At the DFT (PBE) level, ThRu (Cmcm) shows a magnetic moment of 0.00 μB/atom. According to DFT (r2SCAN), YCuSe₂ (P2₁/c, monoclinic) has a magnetic moment of 0.00 μB/atom. According to HSE (33% exact exchange) defect energies in mass action, a crystal of SnS grown at anion share 1 and a temperature of 350 °C, with thallium doping of 10^18.8 per cm³ has a log10 of the p-type carrier density in 1/cm³ of 18.82, a log₁₀ of the charge carried by compensating defects in e per cm³ of 13.67, a common logarithm of the solubility per cubic centimeter of 19.17 and a chemical-potential supersaturation of -0.0918 eV. According to DFT (r2SCAN), the CaFeIrSi₂(001) surface (I4̄m2, tetragonal) (no spin) has a WF of 1.92 eV. At the r2SCAN+rVV10 level, HgTaSeS (P3m1, trigonal) shows a crystal density of 9.22 g cm⁻³, a cohesive energy of 4.51 eV per atom and an electronic density of states at the Fermi level N(E_F) of 0.602 per eV per atom. According to DFT (r2SCAN), BaNiGe (Pnma, orthorhombic) has a crystal density of 5.66 g cm⁻³, a ΔE vs. competing phases of 52 meV/atom, a cohesive energy of 4.02 eV per atom and an electronic density of states at the Fermi level N(E_F) of 0.45 per eV per atom. According to DFT (r2SCAN), KCu₃S₂ (C2/m, monoclinic) has a magnetic moment of 0.00 μB/atom. In the lab, Mg3Rh (P63cm) shows a volume of 18.62 Å³/atom (diffraction). According to DFT (r2SCAN), Mg₃Rh (P6₃cm, hexagonal) has an atomic volume of 18.4 Å^3/atom. At the DFT (LDA) level, Si₂(CN₂)N₂ (Aea2, orthorhombic) (compare: mixture) shows a LDA equilibrium volume of 13.08 Å^3/atom and an E_f (LDA) of -0.903 eV per atom. According to r2SCAN+rVV10, Sr₃Sc₂O₅Br₂ (I4/mmm, tetragonal) has a ΔH_f of -3.31 eV per atom. According to DFT (r2SCAN), LiRhSe2 (R-3m) has a ΔH_f of -0.81 eV per atom. According to DFT (r2SCAN), BaTaSbO₅ (Pnma, orthorhombic) has a ΔH_f of -2.66 eV per atom. At the DFT (r2SCAN) level, Ca2HfTiSb2 (P-4m2) shows a magnetic moment of 0.00 μB/atom. According to r2SCAN+rVV10, AgNiNb2Se6 (R3m) has a crystal density of 6.75 g cm⁻³, a ΔE vs. competing phases of 44 meV/atom, a cohesive energy of 4.47 eV per atom and an electronic density of states at the Fermi level N(E_F) of 0.28 per eV per atom. At the RPBE level, the ThCr2Si2-type SmCo₂Si₂(001) surface shows a H adsorption energy (RPBE) of -0.15 eV, a N adsorption energy (RPBE) of -1.08 eV and a RPBE adsorption energy difference E_ads(H) − E_ads(N) of 0.93 eV. According to DFT (r2SCAN), Sc₃NiGa (C2/m, monoclinic) has a crystal density of 4.51 g cm⁻³, a cohesive energy of 4.40 eV per atom and an electronic density of states at the Fermi level N(E_F) of 0.72 per eV per atom.